Task: estimate the LDA result for Mo4RuCo (space group R-3m).
Answer: atomic volume 16 Å3/atom

Q: What does PBE give for ordered ReO3-type ZrFeF6 (lattice parameters set to MnZrF6 values)?
A: The magnetic moment is 0.5 μB per atom.

Q: What does PBEsol give for NbTaP2 (space group Pmm2) (under uniaxial strain of +2% in the [010] direction) (remark: doubtful)?
A: The electronic DOS in a window of about ±0.2 eV centered on the Fermi energy is 0.107 states/eV per atom.

Task: estimate the PBEsol0 result for CaFCl (space group P4/nmm) (biaxial ε∥ = -0.75%, (001) plane).
Answer: calculated electronic band gap 7.8 eV

Q: What does r2SCAN give for NbV2TiS8 (space group Pm)?
A: The calculated electronic band gap is 0.0 eV.

Q: What does GFN1-xTB (tight binding) give for zinc-blende SiGe (space group F-43m) (remark: without LO-TO splitting)?
A: The top zone-centre optical mode is 332 1/cm.
Experiment gives Si0.5Ge0.5 (diamond-type random alloy, Fd-3m) a highest zone-centre phonon of 490 cm⁻¹ (film, 300 K, Raman scattering).

Task: estimate the r2SCAN result for NbGe (space group F-43m).
Answer: atomic volume 25 Å3/atom

Q: What does r2SCAN give for Mn3Ba2LiO6 (space group Fmmm)?
A: The magnetic moment is 0.8 μB per atom.

Q: What does AM05 give for hcp Zr?
A: The electronic DOS in a window of about ±0.2 eV centered on the Fermi energy is 1.038 states/eV per atom and the mean Fermi velocity ⟨vF⟩ is 3.233 10⁵ m/s.

Task: estimate the SevenNet-0 (machine-learned potential) result for β-VLi3O4 (under uniaxial strain of -0.8% in the [010] direction).
Answer: strain energy per atom 0.160 meV per atom and applied uniaxial stress (σ > 0 for tension) -0.565 GPa

Q: What does SevenNet-l3i5 (machine-learned potential) give for Sn3Si2C (space group I-4m2)?
A: The lowest optical phonon frequency at Γ (imaginary shown as negative) is 74.29 1/cm.

Task: estimate the PET-MAD-S 1.6 (machine-learned potential) result for RuHfP (space group P-62m) (biaxial ε∥ = -1%, (11-20) plane).
Answer: atomic volume 15 Å3/atom

Q: What does HSEsol give for FePS3 (space group C2/m)?
A: The magnetic moment is 0.8 μB per atom.

Q: What does PBEsol give for Pt2Ni2SiGe3 (space group Pm) (+3% biaxial strain in the (001) plane)?
A: The longest Ge bond length in the first coordination shell is 2.871 Å and the out-of-plane strain normal to (001) is -3.368 %.

Task: estimate the PBE+U result for Ag2Mn6LiF18 (space group P321).
Answer: magnetic moment 1.0 μB per atom

Task: estimate the PBEsol result for Ru3YSi2 (space group P6/mmm) (lattice parameters set to YRu3Al2 values).
Answer: magnetic moment 0.0 μB per atom

Q: What does PET-OMAD-S+D3(BJ) (machine-learned potential) give for MoSTe (space group R3m) (biaxial ε∥ = -1.5%, (0001) plane)?
A: The atomic volume is 19 Å3/atom.

Q: What does r2SCAN+rVV10 give for FeCsBr4 (space group P4/mmm)?
A: The magnetic moment is 0.0 μB per atom.

Task: estimate the LDA result for a sheet of Al2InGaTeSe3 (-1% biaxial strain in its plane).
Answer: calculated electronic band gap 1.7 eV

Q: What does PET-OMat-S+D3(BJ) (machine-learned potential) give for alpha-Zn3P2 (biaxial ε∥ = +1%, (001) plane)?
A: The atomic volume is 18 Å3/atom.
In the lab, unstrained Zn3P2 (P42/nmc) shows a volume of 18.59 Å³/atom (diffraction).

Q: What does PBE give for L12 Zn3Mn (remark: not the ground state)?
A: The atomic volume is 14 Å3/atom.
Experiment gives it a volume of 14.38 Å³/atom (diffraction).

Q: What does PBE give for YTaO4 (space group P-4m2) (remark: doubtful: it includes the strain energy of another functional's geometry)?
A: The ΔEf is -3.0 eV/atom.
In the lab, YTaO4 (M' monoclinic, P2/c) shows a formation enthalpy of -2067 kJ/mol (powder, 298 K, oxide melt solution calorimetry with literature oxide enthalpies).

Task: estimate the SevenNet-0 (machine-learned potential) result for FeB-type MnB (space group Pnma) (+4.5% biaxial strain in the (001) plane, other dimensions held).
Answer: strain energy per atom 43.90 meV per atom and mean biaxial stress (tension positive) 18.19 GPa

Q: What does LDA give for GeSiCSn (space group Pmn21)?
A: The calculated electronic band gap is 0.0 eV.

Task: estimate the PBEsol result for Cd3F2Br4 (space group I4/mmm).
Answer: average electron effective mass 0.26 m0

Q: What does SevenNet-0 (machine-learned potential) give for TiZrSi4 (space group P2/c)?
A: The atomic volume is 15 Å3/atom.

Q: What does r2SCAN give for Li2AuCl3 (space group P-3m1)?
A: The ΔEf is -1.3 eV/atom.

Task: estimate the PET-OMat-S (machine-learned potential) result for TaAs (space group P-6m2).
Answer: Hill shear modulus 100.7 GPa, Hill Young's modulus EH 251.9 GPa, elastic modulus C11 235.8 GPa, elastic modulus C12 101.4 GPa, elastic modulus C13 137.0 GPa and elastic modulus C33 326.9 GPa

Task: estimate the PBEsol result for MoZrCN (space group P3m1) ([0001], [11-20] shear strain component = +4.5%).
Answer: ⟨dNN⟩ 2.179 Å, shortest Zr nearest-neighbour distance 2.257 Å and longest Zr bond length in the first coordination shell 2.408 Å

Task: estimate the LDA result for ScGe2InTe5 (space group P3m1) (remark: doubtful).
Answer: electronic DOS in a window of about ±0.2 eV centered on the Fermi energy 0.151 states/eV per atom

Q: What does PBE give for AlGaSb2 (space group P3m1) ((11-20)-plane biaxial strain: -4.5%, cell clamped out of plane)?
A: The lowest optical phonon frequency at Γ (imaginary shown as negative) is 24.50 1/cm.

Q: What does non-SCC DFTB (tight binding) give for 2H-SiC (space group P63mc) (under uniaxial strain of -1.5% in the [0001] direction)?
A: The atomic volume is 10 Å3/atom.
When unstrained SiC (P63mc) is measured, the volume is 10.34 Å³/atom (diffraction).